## TlZnVO4 (P63)
HSE results
theoretical energy gap: 4.6 eV

## Ni6Mn2H (P4/mmm)
r²SCAN results
atomic volume: 10 Å³ per atom

## V2NiN2 (I4/mmm)
r²SCAN results
enthalpy of formation: -0.9 eV/atom

## NaSbSe2 (Cc)
G0W0 with spin-orbit coupling results
theoretical energy gap: 1.4 eV
experiment: NaSbSe2 (Fm-3m): band gap = 1.3 eV (298 K, approximate)

## zinc-blende lithium bromide
r2SCANh results
enthalpy of formation: -1.8 eV/atom
experiment: LiBr (Fm-3m): formation enthalpy = -350.2 kJ/mol (298 K, thermochemical tables)

## Co3NbB2 (P6/mmm)
GGA-PBE results
D_calc: 8.13 g/cm³
cohesive energy of the solid: 6.18 eV/atom
electronic density of states at the Fermi level N(E_F): 0.49 per eV per atom

## lithium borocarbide (LiBC) (P63/mmc)
HSE results
theoretical E_g (direct): 1.95 eV
D_calc: 2.19 g/cm³
ΔE vs. competing phases: -95 meV/atom

## CuLa2CsSe4 (R3m), non-spin-polarized
r2SCAN+rVV10 results
atomic volume: 30 Å³ per atom
experiment: CuLa2CsSe4 (Cmcm): volume = 29.83 Å³/atom (diffraction)